Simulation summary

According to DFT (PBEsol), a (11$\bar{2}$0)-oriented Hf$_2$CoCuGe$_2$ surface [#160] (4.1 Å slab) has a valence band maximum below the vacuum level of 4.10 eV.
According to r2SCAN meta-GGA, a (11$\bar{2}$0)-oriented ordered Ga$_{0.4}$In$_{0.6}$As surface [#160] (6.3 Å slab) has a specific surface energy of 0.61 J/m².
According to RPBE, a neutral Hf-on-Nb antisite defect (Hf$_{\mathrm{Nb}}$) in Hf$_3$NbN$_4$ [#221] (pure-element reservoirs, 32-atom supercell) (remark: doubtful: it includes the strain energy of another functional's geometry) has an E$_f$ of -1.47 eV.
At the DFT-LDA level, substitutional As on the Se site (As$_{\mathrm{Se}}$) (site 1 of 3) in ordered MoSe$_{1.5}$Te$_{0.5}$ [#156] ((0001)-oriented, in-plane biaxial strain of -3%, 1 of 12 sites doped) (remark: doubtful: it includes the strain energy of another functional's geometry) shows a substitution energy E$_{sub}$ of 1.43 eV.
At the DFT (PBEsol) level, zinc-blende Si$_{0.5}$Ge$_{0.5}$ shows a ΔH$_{mix}$ from the Fd$\bar{3}$m end members Si and Ge of 25.02 meV per atom.
According to r2SCAN+rVV10, the (010) surface of B2NAs [C2/m] (3.9 Å film) (remark: doubtful: it includes the strain energy of another functional's geometry) has a specific surface energy of 1.40 J/m².
According to DFT (PBEsol), a (010)-oriented PtPdSi surface [#12] (5.9 Å slab) has a DOS within ~0.2 eV of E$_F$ of 0.341 states/eV per atom.
At the DFT (PBE) level, Co$_4$Cu$_7$Si [#215] shows a heat of formation of 0.51 eV/atom.
Experimentally, bulk W0.5Mo0.5S2 (alloy, 2H, P63/mmc) has a smallest direct gap of 1.94 eV (80 K, reflectance spectroscopy). According to DFT-LDA, a free-standing 2D crystal of ordered W$_{0.5}$Mo$_{0.5}$S$_2$ [#59] (2-layer-thick film) has a calculated lowest direct band-gap energy E$_{dir}$ of 1.683 eV.
At the rev-vdW-DF2 level, TiCrTe$_4$ [#12] shows a mean atomic volume of 26.0 Å³ per atom.
At the DFT (PBE) level, a (010)-oriented ordered Ga$_{0.4}$Al$_{0.6}$Sb surface [#8] (8.8 Å slab) shows a specific surface energy of 0.50 J/m².
According to vdW-DF, substitutional S on the N site (S$_{\mathrm{N}}$) (site 1 of 2) in BN [#187] (substituted fraction x = 1/18) (remark: doubtful: the cell's symmetry or starting geometry may have kept it from a lower structure) has a maximum local spin moment of 0.169 Bohr magnetons.
At the DFT (PBE) level, the (110) surface of HfZrO4 [I41/a] (7.2 Å film) shows a valence band maximum below the vacuum level of 5.94 eV.
According to r2SCAN meta-GGA, a free-standing 2D crystal of VSnSe$_4$ [#10] (2-layer-thick film) (remark: doubtful) has a net magnetization of 0.16 Bohr magnetons per atom.
According to DFT (PBE), a (010)-oriented WMoGe$_2$Si$_2$ surface [#65] (8.1 Å slab) has a vacuum work function of 4.39 eV.
At the LDA+SOC level, SrAu$_5$ [#191] shows a DOS within ~0.4 eV of E$_F$ of 0.356 states/eV per atom.
At the r2SCAN meta-GGA level, a neutral N self-interstitial (N$_{\mathrm{i}}$) in Hf$_3$Zr$_3$C$_2$N$_2$ [#1] (30 atoms/cell) shows a DOS within ~0.4 eV of E$_F$ of 0.354 states/eV per atom.
According to DFT (PBE), a neutral Li vacancy in Li2HgI4 [P-42m] (28-atom cell, from the pure elements) has an E$_f$ of 3.29 eV.
Experiment gives Ti2CSn (P63/mmc) a = 3.163, c = 13.679 Å (211 MAX phase). At the r2SCAN meta-GGA level, Ti$_2$CSn MAX phase [#194] shows a lattice parameter a of 3.169 Å and a c of 13.72 Å.
According to DFT (PBE), a (11$\bar{2}$0)-oriented ordered Si$_{0.5}$Ge$_{0.25}$Sn$_{0.25}$ surface [#160] (6.2 Å slab, dangling bonds saturated with H) has a valence band maximum below the vacuum level of 4.76 eV.
According to DFT (PBE), the neutral Ba vacancy (V$_{\mathrm{Ba}}$) in tetragonal BaTiO$_3$ (pure-element reservoirs, 40-atom supercell) (remark: doubtful) has an E$_f$ of 8.41 eV.
At the PET-OMAD-S (machine-learned potential) level, the neutral Ge vacancy (V$_{\mathrm{Ge}}$) (next to 4 Sn) in SnGeSi [#156] (pure-element reservoirs, 24-atom supercell) shows an E$_f$ of 1.11 eV.
Experiment gives MnAlGe (P4/nmm) a volume of 15.15 Å³/atom (diffraction). According to DFT (PBE), Cu2Sb-type MnAlGe [#129] has a mean atomic volume of 14.9 Å³ per atom.
According to DFT (PBEsol), CsKAgInCl$_6$ [#216] has a mean atomic volume of 27.5 Å³ per atom.
At the PBEsol+D3(BJ) level, the neutral Cl vacancy (V$_{\mathrm{Cl}}$) (next to 1 Cd and 2 Zn) in ordered Zn$_{0.75}$Cd$_{0.25}$Cl$_2$ [#166] (pure-element reservoirs, 24-atom supercell) (remark: doubtful: it includes the strain energy of another functional's geometry) shows an E$_f$ of 3.61 eV.
At the DFT (PBE) level, the (100) surface of cementite (Fe$_3$C) [#62] (7.5 Å slab) shows a net magnetization of 1.56 Bohr magnetons per atom.
According to DFT (PBE), AsVO4 [Cmcm] has a maximum local spin moment of 1.782 Bohr magnetons.
According to DFT (PBE), the neutral Ti vacancy (V$_{\mathrm{Ti}}$) in TiN (Ti-rich limit, 32-atom supercell) has an E$_f$ of 3.41 eV.
At the DFT (PBE) level, a (110) film of CuSn4 (about 8 Å thick, with Au for the outermost Sn) (remark: doubtful) shows a DOS within ~0.2 eV of E$_F$ of 0.433 states/eV per atom.
At the DFT (PBEsol) level, Sr substituting for Rb in RbCsPtI6 [F-43m] (1 in 4) shows a lattice parameter a of 11.14 Å and a ΔV$_{atom}$/V$_{atom}$ of -2.182 %.
According to PET-MAD-S 1.6 (machine-learned potential), a (11$\bar{2}$0)-oriented HfZrTi$_2$N$_4$ surface [#166] (7.8 Å slab) has a specific surface energy of 2.96 J/m².
When the (001) surface of Ni (Fm-3m) is measured, the work function is 5.22 eV ((001) face). According to DFT (PBE), a (001)-oriented Ni surface (8.7 Å slab) has a vacuum work function of 4.94 eV.